## orthorhombic AgZnGaTe₃ (space group C222₁)
r2SCAN results
formation energy: -0.41 eV per atom

## α-cristobalite germanium oxide
r2SCAN results
volume: 14.7 Å³ per atom
experimental value: GeO2 (P42/mnm): volume 9.21 Å³/atom (diffraction)

## stannite CZGS(0 0 1) slab
r2SCAN results
ionization energy: 4.92 eV

## AgBi5S8 (space group C2/m)
HSE06 results
formation energy: -0.33 eV per atom

## chalcopyrite silver aluminium telluride
r2SCAN results
bulk modulus: 47 GPa

## RbSr(CO3)F (space group P-6m2)
r2SCAN results
formation energy: -2.60 eV per atom

## triclinic NiAlW₂O₈ (space group P1)
r²SCAN+U results
computed least direct gap: 1.43 eV
computed band gap with spin-orbit coupling: 1.30 eV

## CoGa3 (space group P42/mnm), temperature: 300, doping: 20
r2SCAN results
computed band gap with spin-orbit coupling, negative for an overlap: -0.66 eV

## orthorhombic ZnGaAlO₄ (space group Imma)
HSE06 results
bulk modulus in HSE06: 203 GPa
shear modulus in HSE06: 99 GPa
Young's modulus in HSE06: 255 GPa

## L12 MnZn₃(1 1 1) slab
r2SCAN results
surface energy: 1.09 J/m²

## orthorhombic lithium magnesium nitride(0 1 1) slab
r2SCAN results
ionization energy: 3.31 eV

## tetragonal ZrCuSiAs (space group P4/nmm)
r2SCAN results
formation energy: -0.68 eV per atom

## trigonal MgSc₆Si₂S₁₄ (space group P3)
r2SCAN results
magnetic moment: 0.00 μB per atom

## tetragonal ScMo₂O₆ (space group P4₂/mnm), spin polarisation off
r2SCAN results
shear modulus: 88.8 GPa
Young's modulus: 237 GPa

## orthorhombic iron(III) oxybromide (space group Pmmn)
r²SCAN+U+rVV10 results
largest atomic moment: 3.85 μB
magnetisation: 0.00 T
lead of parallel spins over the best other order: -107 meV per magnetic atom

## pyrite-type platinum dibismuthide
r2SCAN results
volume: 25.8 Å³ per atom
experimental value: volume 25.09 Å³/atom (diffraction)

## Sr(VO)2(PO4)2 (space group Fdd2)
r²SCAN+U results
shear modulus: 67 GPa
Young's modulus: 168 GPa

## monoclinic Ag₂CdSiS₄ (space group Pc)
r²SCAN+rVV10 results
density: 4.58 g/cm³
energy above competing phases: -10 meV/atom
cohesive energy: 3.66 eV/atom

## orthorhombic CsY₂CuSe₄ (space group Cmcm)
r2SCAN results
bulk modulus: 49 GPa

## elpasolite Rb₂NaBiF₆(1 1 0) slab
r2SCAN results
surface energy: 0.31 J/m²

## LiZn2GaSe4 (space group I-42m), (110) surface
r2SCAN results
surface energy: 0.44 J/m²

## orthorhombic Cu₂NiO₃ (space group Pmmn)
r²SCAN+DMFT at 600 K results
magnetic ions' share of the states at the poorer edge of the gap by DMFT, taken as 0 if there is no gap or a wide band sets it: 53 %

## orthorhombic Li₄Ti₇O₁₆ (space group Pnnm)
r²SCAN+U results
magnetic moment: 0.00 μB per atom

## tetragonal FePd₄(2 3 1) slab (space group I4/m)
r2SCAN results
surface energy: 1.71 J/m²